crystal; symmetry; system; theory; average volume per atom [Å3/atom]; experimental value
NaLaSn2O6; I-42m; -; MACE-MPA-0 (machine-learned potential); 13.3; -
chalcopyrite-type zinc tin antimonide; -; biaxial ε∥ = +1.2%, (001) plane; SevenNet-0 (machine-learned potential); 32.9; -
HfZrO4 (hafnium zirconate); P4/mmm; at 4 GPa; PET-MAD-S 1.6 (machine-learned potential); 10.7; -
InGaSe2Te; R3m; -; r2SCAN+D3(BJ); 25.4; -
CaGe2 (calcium digermanide); P-3m1; -; DFT (LDA); 21.8; -
GaN (gallium mononitride); -; biaxial ε∥ = +2.4%, (10-10) plane; DFT (PBE); 12.2; unstrained GaN (P63mc): volume = 11.52 Å³/atom (diffraction)
CdZnTe2; P63mc; -; MACE-MPA-0+D3(BJ) (machine-learned potential); 31.8; -
LaPt2Si; R-3m; -; DFT (PBE); 20.7; -
MgZnO2; R-3m; -2% uniaxial strain along [0001]; MACE-MPA-0 (machine-learned potential); 9.8; -
BaPbPI; Pmm2; -; DFT (LDA); 44.3; -
ScGa2BP4; Pm; -; DFT (PBE); 19.6; -
YGaAlN3; Imm2; -; PET-MAD-S 1.6 (machine-learned potential); 10.9; -
beta-Si3N4; P63/m; +1% biaxial strain in the (0001) plane; GFN1-xTB (tight binding); 11.5; unstrained Si3N4 (P63/m): volume = 10.40 Å³/atom (295 K, diffraction)
Hg3SSeTe; P3m1; -; revPBE+D3; 28.8; -
Li7NbO6; R3; -; DFT (PBEsol); 9.1; -
Ta5Ge3; I4/mcm; biaxial ε∥ = +1.2%, (001) plane; DFT (PBEsol); 16.5; -
Tl2ZnZrS4; C2/m; biaxial ε∥ = +2%, (001) plane; DFT (PBE); 24.2; -
Pb3HgO4; P4/mmm; -; rVV10; 17.7; -
SnPb2Ge3; I-4m2; -; DFT (PBE); 32.3; -
h-tungstic oxide; P6/mmm; -; DFT (LDA); 14.9; volume = 14.99 Å³/atom (diffraction)
AlAs; Pa-3; -; r2SCAN+D3(BJ); 20.8; AlAs (F-43m): volume = 22.67 Å³/atom (diffraction)
FeAu7; I4/mmm; uniaxially strained by -2% along [110]; EAM (force field); 16.2; -
In3PAs2; I-4m2; -; GFN1-xTB (tight binding); 27.5; -
BiMnCo2O6; Cmcm; -; PBE+U; 13.4; -